Simulation summary

According to RPBE, copper nitride (Pm-3m, no. 221) has an E_form of 0.34 eV per atom. In experiments on it, the formation enthalpy is 18 kcal/mol (298 K). According to OFR2, rocksalt sodium bromide (Fm-3m, no. 225) has an E_form of -1.64 eV per atom. Experimentally, it has a formation enthalpy of -359.9 kJ/mol, or -1.865 eV/atom (298 K, thermochemical tables). According to BEEF-vdW, PrFe4P12 (Im-3) has an E_form of -0.53 eV per atom. According to r²SCAN, cubic Laves phase LuAl2 (Fd-3m) has an E_form of -0.55 eV per atom. At the r²SCAN+rVV10, corrected for spin-orbit coupling level, PbBrF (P4/nmm) shows an E_form of -1.76 eV per atom. According to RPBE, LaCu2 (P6/mmm) has an E_form of -0.24 eV per atom. At the HSE level, LuCo3 (R-3m) shows an E_form of -0.10 eV per atom. At the PBE0 level, AuGa2 (Fm-3m) shows an E_form of -0.22 eV per atom. According to revPBE, cesium tin iodide (Pnma, no. 62) (remark: it relaxed far from the starting structure) has an E_form of -0.95 eV per atom. At the B3LYP level, sodium chloride shows an E_form of -2.04 eV per atom. As measured, it has a formation enthalpy of -411.26 kJ/mol (halite, 298.15 K). At the revPBE level, roquesite (copper indium sulfide) shows an E_form of -0.45 eV per atom. As measured, CuInS2 (I-42d) has a formation enthalpy of -221.7 kJ/mol, or -0.5744 eV/atom. According to HSEsol, sodium lutetium sulfide (R-3m, no. 166) has an E_form of -2.04 eV per atom. According to optB88-vdW, tetragonal potassium borohydride has an E_form of -0.46 eV per atom. Experiment gives KBH4 (Fm-3m) a formation enthalpy of -227.4 kJ/mol (298 K). At the r²SCAN+rVV10 level, Ba2GdInSe5 (Cmc21) shows an E_form of -1.92 eV per atom. According to BEEF-vdW, rhombohedral perovskite praseodymium aluminate has an E_form of -3.27 eV per atom. At the rVV10 level, K2ZnSn2Se6 (P4/ncc) shows an E_form of -0.70 eV per atom. At the revTPSS level, beta-gallium(III) selenide shows an E_form of -0.59 eV per atom. Measurements on Ga2Se3 (phase not stated) find a formation enthalpy of -405.85 kJ/mol (298 K). According to B3LYP, hercynite (iron aluminate) has an E_form of -2.90 eV per atom. Experimentally, it has a formation enthalpy of -1966.5 kJ/mol. According to HSEsol, Gd4GaSbS9 (Aea2) has an E_form of -1.76 eV per atom. According to r²SCAN, chalcopyrite copper gallium diselenide (I-42d, no. 122) has an E_form of -0.57 eV per atom. In experiments on it, the formation enthalpy is -316.6 kJ/mol. At the r²SCAN level, PdIn (Pm-3m) shows an E_form of -0.57 eV per atom. As measured, it has a formation enthalpy of -122.8 kJ/mol (powder, 320 K, liquid-tin solution calorimetry). According to LDA, OsAl2 (I4/mmm) has an E_form of -0.56 eV per atom. According to HSE, ZnLi₂Ge (F-43m, no. 216) has an E_form of -0.35 eV per atom. According to r²SCAN+rVV10, corrected for spin-orbit coupling, γ'-MoBi₂O₆ has an E_form of -1.68 eV per atom.